{"formula": "Hf3Zr3GaSb2", "sg": "P-62m", "xc": "DFT-HSE06", "cell volume per atom [A^3/atom]": 21.4}
{"formula": "MgCdCu2O4", "sg": "Cmmm", "xc": "SOGGA", "cell volume per atom [A^3/atom]": 10.1}
{"formula": "MnFe3Ni", "sg": "I4mm", "xc": "DFT-PBEsol", "cell volume per atom [A^3/atom]": 10.8}
{"formula": "Sc2NiAg", "sg": "P4/mmm", "xc": "r²SCAN+rVV10", "cell volume per atom [A^3/atom]": 17.5}
{"formula": "Ge10Sn3SiC2", "sg": "Cm", "xc": "DFT-PBEsol", "cell volume per atom [A^3/atom]": 21.4}
{"formula": "Sc8Fe2In3Ga3", "sg": "I4/mmm", "xc": "PET-OMat-S (machine-learned potential)", "cell volume per atom [A^3/atom]": 19.4}
{"formula": "Ga2Al3BSb6", "sg": "Cm", "xc": "DFT-PBEsol", "cell volume per atom [A^3/atom]": 26.9}
{"formula": "Zn2SeTe", "sg": "R3m", "xc": "DFT-HSE06", "cell volume per atom [A^3/atom]": 26.0}
{"formula": "InAs (indium arsenide)", "sg": "P42/mnm", "xc": "MACE-MPA-0 (machine-learned potential)", "cell volume per atom [A^3/atom]": 31.3, "measured": "InAs (F-43m): volume 27.79 Å³/atom (diffraction)"}
{"formula": "WTiSi2C4", "sg": "P3m1", "xc": "DFT-PBEsol", "cell volume per atom [A^3/atom]": 11.6}
{"formula": "MgHgSe2", "sg": "Pmn21", "xc": "DFT-PBEsol", "cell volume per atom [A^3/atom]": 27.5}
{"formula": "AgAu3Sb4Te4", "sg": "Cm", "xc": "PET-OMat-S (machine-learned potential)", "remark": "doubtful: it relaxed to a cell whose proportions differ from the given one's by over 8%", "cell volume per atom [A^3/atom]": 29.0}
{"formula": "Zr5Te4", "sg": "I4/m", "xc": "DFT-r2SCAN", "cell volume per atom [A^3/atom]": 25.4, "measured": "volume 24.74 Å³/atom (293 K, diffraction)"}
{"formula": "Ti6Mo2Al3Co", "sg": "Cmmm", "xc": "DFT-r2SCAN", "cell volume per atom [A^3/atom]": 15.6}
{"formula": "Ag2CdSiTe4", "sg": "Fmm2", "xc": "DFT-HSE06", "cell volume per atom [A^3/atom]": 31.7}
{"formula": "InGaB2As4", "sg": "Cm", "xc": "DFT-PBEsol", "cell volume per atom [A^3/atom]": 18.8}